DFT results

Within r²SCAN+rVV10, Cu2InTe2 (I4/mmm, #139) is found to have a calculated bandgap energy of 0.0 eV.
Within r2SCAN, NaBaAgSiO4 (P2_13, #198) is found to have a calculated bandgap energy of 2.5 eV.
CdSiP2 (I-42d, #122) was studied in HSE06, where its calculated bandgap energy equals 2.0 eV. Experimentally, CdSiP2 (I-42d) has a band gap of 2.2 eV.
Li2V7Si4S16 (Pm, #6) was studied in HSE06, where its calculated bandgap energy equals 2.7 eV.
Within HSE06, Li2GaRhTi2O8 (Cmc2_1, #36) is found to have a calculated bandgap energy of 2.9 eV.
Within HSE06, Sr2HfZrO6 (P21/c) is found to have a calculated bandgap energy of 5.6 eV.
Within HSE06, Be4WN4 (P3m1, #156) is found to have a calculated bandgap energy of 1.2 eV.
Ta5Al3C (P63/mcm) was studied in r2SCAN, where its calculated bandgap energy equals 0.0 eV.